First-principles data

| crystal | symmetry | system | method | result | observed |
|---|---|---|---|---|---|
| Cu₄BiAs₃S₄ | Pm, #6 | -0.8% biaxial strain in the (001) plane | SevenNet-l3i5 (machine-learned potential) | strain-induced change in total energy 0.667 meV per atom; direction-averaged in-plane stress σip (positive for tension) -0.639 GPa | - |
| NbSiC₂ | P3m1, #156 | - | SevenNet-0 (machine-learned potential) | mean atomic volume 12.3 Å3/atom | - |
| B4 MgO | - | - | DFT (LDA) | E − E_rocksalt 138.9 meV per atom | - |
| Ag₃As | P6₃cm, #185 | +4.5% biaxial strain in the (0001) plane | DFT (PBEsol) | average DOS within approximately ±0.4 eV of the Fermi level 0.229 states/eV per atom; strain-induced change in total energy 26.87 meV per atom; direction-averaged in-plane stress σip (positive for tension) 5.210 GPa | - |
| Mg2LaTaO6 | C2/m | - | MACE-MPA-0 (machine-learned potential) | mean atomic volume 13.9 Å3/atom | - |
| krutaite (CuSe₂) | - | - | DFT (LDA) | mean atomic volume 17.9 Å3/atom | CuSe2 (Pnnm): volume 20.40 Å³/atom (diffraction) |
| Zn₃Pt₃Si₂ | Pmmm, #47 | at 8 GPa | DFT (PBEsol) | mean atomic volume 13.3 Å3/atom | - |
| LiAg₃Rh₂O₆ | C2/m, #12 | +4.5% uniaxial strain along [001] | DFT (PBE) | unit cell dimension a 5.293 Å; unit cell dimension b 9.052 Å; lattice parameter c 6.834 Å; density 6.826 g/cm^3; ⟨dNN⟩ 2.054 Å; distance from rhodium to the closest atom in its first coordination shell 2.002 Å | - |